First-principles data

| Formula | Space group | System | Method | Remark | Result | measured |
|---|---|---|---|---|---|---|
| rhombohedral CoNiSi₂Ge₂ | R-3m, #166 | - | revTPSS | doubtful: it includes the strain energy of another functional's geometry | ΔH_f -0.36 eV/atom | - |
| epsilon-dititanium nitride | - | (001) biaxial strain, ε = -2.4% | LDA | - | theoretical VBM–CBM gap 0.00 eV | - |
| AgBiCl4 | - | sheet, on the lattice of NaBiCl4 | PBEsol | - | average nearest-neighbor distance ⟨d_NN⟩ 2.698 Å; vertical distance between the top and bottom atoms 3.160 Å; ⟨d⟩ from the Ag site to its 6 NNs 2.794 Å | - |
| tetragonal WMoO₆ | P4/mmm, #123 | at 7.5 GPa | vdW-DF2 | - | mean atomic volume 14.1 A^3/atom | - |
| MoSi2-type Hf2Cu | I4/mmm | on the lattice of Hf2Pd | PBE | - | density of states N(E) averaged over approximately E_F ± 0.2 eV 0.589 states/eV per atom; average band velocity magnitude at E_F 3.629 10⁵ m/s | - |
| orthorhombic Co₂NiSi₆ | Immm, #71 | at 10 GPa | GFN1-xTB (tight binding) | - | mean atomic volume 13.1 A^3/atom | - |
| WS₂ (tungsten disulfide) | - | sheet | LDA | - | VBM depth below vacuum 6.05 eV | - |
| NiO | Fm-3m | -2.4% biaxial strain in the (001) plane | WC | doubtful | theoretical VBM–CBM gap 0.00 eV | unstrained NiO (NaCl type, Fm-3m): band gap 4.0 eV (approximate experimental value) |
| cubic Ba₂HgTeO₆ | Fm-3m, #225 | - | rSCAN | doubtful: it includes the strain energy of another functional's geometry | ΔH_f -1.95 eV/atom | - |
| monoclinic Re₄Se₃Te₅ | Pm, #6 | - | rev-vdW-DF2 | - | density of states N(E) averaged over approximately E_F ± 0.4 eV 0.543 states/eV per atom | - |
| cubic Ge₃N₄ (germanium nitride) | I-43d, #220 | - | r2SCAN | - | theoretical minimum direct band gap 2.021 eV | - |
| orthorhombic tridymite (silica) | C222₁, #20 | +0.8% uniaxial deformation along [100] | non-SCC DFTB (tight binding) | - | mean atomic volume 14.1 A^3/atom | unstrained SiO2 (C2221): volume 15.08 Å³/atom (diffraction) |
| rhombohedral CuAlC₂O₆ | R-3, #148 | (0001) biaxial strain, ε = +1.5% | PBEsol | - | strain perpendicular to the (0001) plane -1.352 % | - |
| rocksalt cesium fluoride | - | - | PBEsol | - | orientationally averaged effective hole mass (harmonic average) 1.812 m₀ | - |
| trigonal Se | P3221 | -3.6% biaxial strain in the (10-10) plane, other dimensions held | PBE+D3(BJ) | doubtful | ε_s 34.4 | unstrained Se (hexagonal (grey, metallic), P3121): static permittivity 8.5 (at 3.3 cm wavelength) |
| orthorhombic KScSn₂O₆ | Pmm2, #25 | ε_biax = +1.5% in the (010) plane, all other strains zero | PBE | - | theoretical minimum direct band gap 1.302 eV | - |